Calculated properties

anti-ThCr2Si2-type Gd<sub>2</sub>BiO<sub>2</sub> / r2SCAN meta-GGA / shear modulus 36 GPa / Young's modulus 92 GPa
ScAl<sub>3</sub>(BO<sub>3</sub>)<sub>4</sub> (R32) / HSE06 with spin-orbit coupling / difference between the direct and fundamental band gaps (HSE06+SOC) 0.03 eV / spin–orbit lowering of the HSE06 gap E<sub>g</sub> 0.01 eV
Ga3AlSb4 (I-42m) / r2SCAN+rVV10 with independent particles and G0W0's gap, where absorption reaches 1 per μm (remark: by direct transitions alone, 0.11 eV above the indirect gap) / threshold energy hν for an absorption coefficient of 1 per micron 1.25 eV
NaSiB<sub>3</sub> (R-3m) / DD-r2SCANH / theoretical electronic band gap 3.57 eV
BaTa2Se4 (Pbcm), temperature: 600, bands: hse06, carriers: holes, doping: 19 / strained cells' levels (r2SCAN, without spin-orbit coupling) / hole deformation potential Ξ<sub>h</sub> 2.4 eV
HfS3 (P21/m) / r2SCAN+rVV10 / CB to CB+1 separation ΔE at the CBM k-point 0.79 eV / minimum splitting between the top two valence bands near the VBM 0.01 eV / effective hole mass m<sub>h</sub>* along the direction of smallest mass 0.41 m₀ / m<sub>h</sub>* along the heaviest direction 4.96 m₀ / energy separation between the VBM and the opposite-spin valence band edge 0.00 eV / VB1–VB2 splitting at the VBM 0.22 eV
SmNiB4 (Pbam), (111) surface, no spin / r2SCAN meta-GGA / specific surface energy 1.97 J/m2
InGaP<sub>2</sub> (P-4m2), bands: hse06, direction: fastest, kelvin: 600, field: 100, length: 50 / ensemble Monte Carlo (on r2SCAN's valleys corrected by HSE06) / peak electron drift velocity at 600 K 0.86 10⁷ cm/s / field required for 90% of maximum electron velocity at 600 K 9.8 kV/cm / (v<sub>peak</sub> − v<sub>d</sub>(2E_peak))/v<sub>peak</sub> for electrons at 600 K 16 % / drift velocity of electrons at 600 K in an electric field of 100 kV/cm 0.67 10⁷ cm/s / electron ⟨E⟩ at 100 kV/cm, 600 K 0.492 eV / average electron velocity over the first 50 nm at 100 kV/cm and 600 K 1.71 10⁷ cm/s
Sr<sub>6</sub>HoSc(BO<sub>3</sub>)<sub>6</sub> (R-3) / r2SCAN meta-GGA (remark: 4f levels left out) / theoretical minimum direct band gap 5.32 eV
CuAs<sub>2</sub> (Pnnm) / r2SCAN meta-GGA / ρ 6.82 g/cc / cohesive energy of the solid 3.12 eV atom⁻¹ / density of states at the Fermi level 0.343 per eV per atom [observed: CuAs2 (paxite, P21/c): density 5.97 g/cm³ (calculated from X-ray cell)]
CdVO<sub>3</sub> (P-1) / r2SCAN+U / mean atomic volume 11.7 Å³/atom [observed: CdVO3 (Pnma): volume 13.39 Å³/atom (diffraction)]
Li2HgSiTe4 (I-42m) / HSE06+D3 / net magnetization 0.00 μ_B/atom
Zr<sub>3</sub>C<sub>2</sub>Te (P6<sub>3</sub>/mmc) / r2SCAN+rVV10 / formation energy per atom -1.05 eV atom⁻¹
Nb<sub>7</sub>O<sub>12</sub>F<sub>9</sub> (R-3) / r2SCAN meta-GGA / ρ 3.91 g/cc / decomposition energy ΔE<sub>d</sub> (compound minus competing phases) -3 meV per atom / cohesive energy of the solid 6.23 eV atom⁻¹ / density of states at the Fermi level 0.19 per eV per atom
Li<sub>3</sub>ScTi<sub>4</sub>Co<sub>2</sub>Ni<sub>3</sub>Ge<sub>5</sub> (C2), temperature: 600, bands: hse06, doping: 21 / Boltzmann transport at a constant relaxation time (r2SCAN's bands fitted to HSE06's, with spin-orbit coupling) / Seebeck coefficient at 600 K and a hole concentration of 10²¹ cm⁻³ in the constant relaxation time approximation 190 uV/K / hole conductivity effective mass at p = 10²¹ cm⁻³ and 600 K 1.93 m₀ / hole complexity factor at 600 K and p = 10²¹ cm⁻³ 3.5 / p-type power factor maximised over carrier concentration at 600 K for a 10 fs scattering time 53.0 μW/(cm K²) / best-axis power factor S²σ at optimal hole doping at 600 K for a relaxation time of 10 fs 58.0 μW/(cm K²) / best-to-worst-axis S²σ ratio at 600 K, at the hole concentration that maximizes the best-axis S²σ 1.2
Sr<sub>3</sub>LaFe<sub>2</sub>Mo<sub>2</sub>O<sub>12</sub> (P-4), wavelength: 633, thickness: 10 / r2SCAN meta-GGA / minimum plasma frequency over polarization directions 1.02 eV / second-largest principal plasma energy ħω_p as a fraction of the largest 1 / optical transmission window width above the lowest-energy plasmon 1.07 eV / reflectivity at 633 nm 8 % / LSPR quality factor −ε′/ε″ (λ = 633 nm) 0.00 / L* value 41
In<sub>2</sub>ZrSe<sub>3</sub> (P2<sub>1</sub>/m), (001) surface / r2SCAN+rVV10 / specific surface energy 0.27 J/m2
AlN (Fm-3m) / r2SCANh / theoretical minimum direct band gap 7.43 eV / ρ 4.17 g/cc / decomposition energy ΔE<sub>d</sub> (compound minus competing phases) 162 meV per atom [observed: AlN (F-43m): smallest direct gap 5.93 eV (film, spectroscopic ellipsometry); AlN (wurtzite, P63mc): density 3.26 g/cm³ (300 K)]
AgScTe<sub>2</sub> (R3m), temperature: 900, bands: hse06, carriers: electrons, doping: 19 / phonons at Γ and the response to a field (r2SCAN) / ε<sub>static</sub> as supplied to AMSET 18.0 / effective polar optical phonon energy 26 meV
InSb<sub>3</sub>O<sub>6</sub> (P2<sub>1</sub>) / HSE06 hybrid DFT / theoretical electronic band gap 2.70 eV
Y<sub>4</sub>GaS<sub>3</sub> (I4/mmm), (001) surface / r2SCAN meta-GGA / specific surface energy 0.80 J/m2
CoPt (I4<sub>1</sub>/amd) / r2SCAN meta-GGA / ρ 15.78 g/cc / decomposition energy ΔE<sub>d</sub> (compound minus competing phases) 44 meV per atom / cohesive energy of the solid 5.30 eV atom⁻¹ / density of states at the Fermi level 0.70 per eV per atom [observed: CoPt (phase not stated): density 15.74 g/cm³ (annealed, partially ordered)]
NbIrSi (F-43m) / HSE06 hybrid DFT / net magnetization 0.00 μ_B/atom
MgAl<sub>3</sub>NOF<sub>12</sub> (Cm) / BSE on r2SCAN / linear dichroism at the O 1s absorption edge 15.00 Mb / BSE core-exciton binding energy of the first O K-edge peak 8.1 eV
SiP (R-3c) / r2SCAN+rVV10 / formation energy per atom -0.16 eV atom⁻¹ [observed: SiP (Cmc21): formation enthalpy -15 kcal/mol]
NaSi<sub>2</sub>N<sub>3</sub> (Cmc2<sub>1</sub>), gap: HSE06, wavelength: 589, thickness: 500 / r2SCAN+rVV10 with independent particles and HSE06's gap, where absorption reaches 1 per μm (remark: by direct transitions alone, 0.78 eV above the indirect gap) / threshold energy hν for an absorption coefficient of 1 per micron 6.59 eV
Hf<sub>2</sub>TiPt<sub>3</sub>Zn<sub>3</sub> (Cmcm) / r2SCAN meta-GGA / mean atomic volume 16.5 Å³/atom
TaMo<sub>8</sub>Fe (P4/m) / r2SCAN meta-GGA / net magnetization 0.25 μ_B/atom
Mg<sub>6</sub>GeSb (P4/nmm), (103) surface / r2SCAN+rVV10 / specific surface energy 0.72 J/m2
Ga (Fm-3m) / r2SCAN meta-GGA / formation energy per atom 0.14 eV atom⁻¹
LiMoO<sub>2</sub> (R-3m), temperature: 300, grain: 20 / Boltzmann equation in r2SCAN+U (remark: without scattering by spins) / orientation-averaged phonon thermal conductivity at room temperature from r²SCAN+U Boltzmann transport calculations 6.76 W/mK / κ<sub>lat</sub> along the lowest-conductivity axis (T = 300 K, BTE, r²SCAN+U) 4.32 W/mK / ratio of maximum to minimum directional lattice thermal conductivity at room temperature from the Boltzmann transport equation with r2SCAN+U 1.85 / average lattice thermal conductivity at room temperature for a grain size of 20 nm (r2SCAN+U) 4.4 W/mK
Pb<sub>3</sub>Bi<sub>2</sub>Te<sub>6</sub> (C2/m) / r2SCAN+rVV10 / formation energy per atom -0.35 eV atom⁻¹